{"compound": "HfTiSi4", "space_group": "F222", "system": "(110) surface, 6.3 Å film", "method": "PBEsol", "mean distance to the nearest neighbour [Å]": 2.483, "distance between the film's outermost nuclei [Å]": 5.614, "shortest distance between two atoms [Å]": 2.416}
{"compound": "CdMnTe2", "space_group": "P-3m1", "system": "(10-10) surface, 14.7 Å film", "method": "PBEsol", "remark": "not the ground state", "net magnetic moment [μB/atom]": 1.22}
{"compound": "NaBiF4 (sodium bismuth tetrafluoride)", "space_group": "R-3m", "system": "(11-20) surface, 6.2 Å film", "method": "PBE", "surface energy [J/m2]": 0.31}
{"compound": "Mo3ReS8", "space_group": "Pmm2", "system": "point defect Br_S (site 1 of 4), 6.25% Br", "method": "PBE+D3(BJ)", "density of states within about 0.4 eV of the Fermi level [states/eV per atom]": 0.365}
{"compound": "zircon-type YAsO4", "space_group": "I41/amd", "method": "SevenNet-l3i5 (machine-learned potential)", "formation energy [eV/atom]": -2.36}
{"compound": "CsSrBrCl2", "space_group": "P4mm", "method": "PBEsol", "shear modulus (Hill average) [GPa]": 8.34, "Young's modulus (Hill average) [GPa]": 21.85, "highest zone-centre vibration of the computed cell [cm⁻¹]": 238.3, "Poisson's ratio (Hill average)": 0.310, "longitudinal speed of sound in a polycrystal [km/s]": 3.043, "transverse speed of sound in a polycrystal [km/s]": 1.596}
{"compound": "(0 0 1)-oriented orthorhombic molybdenum hemicarbide surface", "system": "7.8 Å film", "method": "PBEsol", "mean distance to the nearest neighbour [Å]": 2.059, "distance between the film's outermost nuclei [Å]": 6.321, "shortest distance between two atoms [Å]": 2.031}
{"compound": "(0001)-oriented C40 niobium disilicide surface", "system": "8.8 Å film", "method": "PBE", "surface energy [J/m2]": 2.25}
{"compound": "RbGeCl3", "space_group": "P21/m", "observed": "a = 7.988, b = 6.941, c = 5.8 Å (diffraction, on the paper's own axes)", "method": "PBEsol", "lattice constant a [Å]": 5.712, "lattice constant b [Å]": 6.965, "lattice constant c [Å]": 7.903, "density [g/cm³]": 2.911, "mean distance to the nearest neighbour [Å]": 2.529, "β of the conventional cell [°]": 106.3}
{"compound": "Zn2Cd2S3Se", "space_group": "Amm2", "method": "r2SCAN", "formation energy [eV/atom]": -0.86}
{"compound": "TaNbCN", "space_group": "Pmm2", "method": "r2SCAN", "lattice constant a [Å]": 2.865, "lattice constant b [Å]": 3.007, "lattice constant c [Å]": 5.183}
{"compound": "TaNbSe2Te2", "space_group": "P-6m2", "system": "vanadium at the niobium position, 1 in 4", "method": "PBE+D3(BJ)", "lattice constant a [Å]": 3.504, "lattice constant c [Å]": 13.05, "mean distance from the doped site to its 6 nearest neighbours [Å]": 2.557, "change in volume per atom [%]": -0.734}